Simulation summary

Zr3RhCu2Al3 (space group P-62m) / GGA-PBEsol (remark: without LO-TO splitting) / highest phonon wavenumber at q = 0 (without LO–TO splitting) 359 cm-1
AgSn3 (space group R-3m) / r²SCAN / volume per atom 25.8 A^3/atom
Na4H4TeS3 (space group Cm) / BLYP+D3 / heat of formation -0.73 eV atom⁻¹
tetragonal YScOSe2 (space group P4/nmm) / MACE-MPA-0 (machine-learned potential) (remark: without LO-TO splitting) / highest phonon wavenumber at q = 0 (without LO–TO splitting) 509 cm-1
tetragonal CuGa3P2Te2 (space group P-4m2) / SG4 / modulus of rigidity (Hill average) 34.39 GPa / polycrystalline Young's modulus (Hill) 88.64 GPa / elastic stiffness c11 123.9 GPa / elastic stiffness c12 31.57 GPa / elastic stiffness c13 53.93 GPa
tetragonal Mo2Ru (space group I4/mmm), using the Ta2Ru cell parameters / GGA-PBEsol / in-plane ρλ product 4.921 10⁻¹⁶ Ω m²
CaMn2Bi2 (space group I4/mmm), at 0.5 GPa / optB86b-vdW / volume per atom 24.7 A^3/atom
trigonal GaB2P2Sb (space group P3m1) / MS0 / volume per atom 16.6 A^3/atom
orthorhombic Ba2MnO3 (space group Immm), using the Sr2MnO3 cell parameters / r²SCAN / DOS within ~0.2 eV of EF 0.121 states/eV per atom / spin polarization P close to the Fermi level 24.04 % / highest spin moment of any atom 2.975 μ_B
hexagonal LaCuO2 (space group P63/mmc) / r2SCAN+D3(BJ)-ATM / static relative permittivity 12.0
tetragonal ZnAl2Se4 (space group I-42m) / evGW0@PBEsol / theoretical band gap 3.51 eV [measured: ZnAl2Se4 (I-4): band gap 3.5 eV (single crystal, 298 K)]
orthorhombic Ca2ZnNi2 (space group Immm) / MS2 / DOS within ~0.2 eV of EF 0.495 states/eV per atom
tetragonal AgGaTe2 (space group I-42d) / r2SCAN+D3(BJ) (remark: doubtful: it includes the strain energy of another functional's geometry) / heat of formation -0.31 eV atom⁻¹ [measured: formation enthalpy -140.2 kJ/mol]
hexagonal TiB2 / DFT-LDA / volume per atom 8.3 A^3/atom [measured: volume 8.59 Å³/atom (diffraction)]
cubic ScZrRh2 (space group Fm-3m) / SevenNet-l3i5 (machine-learned potential) / heat of formation -0.92 eV atom⁻¹
monoclinic Cu2Al2SSe3 (space group C2) / HSE / lowest optical phonon frequency at Γ (imaginary shown as negative) 64.94 cm-1
wolframite-type ZnWO4, -2% [010] uniaxial strain / AM05 / volume per atom 10.9 A^3/atom [measured: unstrained ZnWO4 (P2/c): volume 11.03 Å³/atom (diffraction)]
orthorhombic IrGaAl2 (space group Cmcm), using the CoGaAl2 cell parameters / r²SCAN / DOS within ~0.2 eV of EF 0.271 states/eV per atom
BaCaMgTe3 (space group Cmcm) / DD-PBE0 / theoretical direct band gap 2.606 eV
Cr3Si-type V3Pt, biaxial ε∥ = +1.6%, (001) plane / HSE / volume per atom 13.8 A^3/atom [measured: unstrained V3Pt (Pm-3n): volume 13.89 Å³/atom (diffraction)]
hexagonal La2PdCuGe2 (space group P-6m2), at 1.5 GPa / MACE-MPA-0 (machine-learned potential) / lowest optical phonon frequency at Γ (imaginary shown as negative) 36.68 cm-1
trigonal In2AlP2As (space group P3m1) / SCAN (remark: doubtful: it includes the strain energy of another functional's geometry) / heat of formation -0.44 eV atom⁻¹
orthorhombic Rh2CuZn3 (space group Cmmm), using the Rh2AgZn3 cell parameters / SevenNet-l3i5 (machine-learned potential) / lowest optical phonon frequency at Γ (imaginary shown as negative) 53.38 cm-1
Sn2Pb2S2TeSe (space group Pm) / GW (G0W0 from PBEsol) / theoretical direct band gap 1.264 eV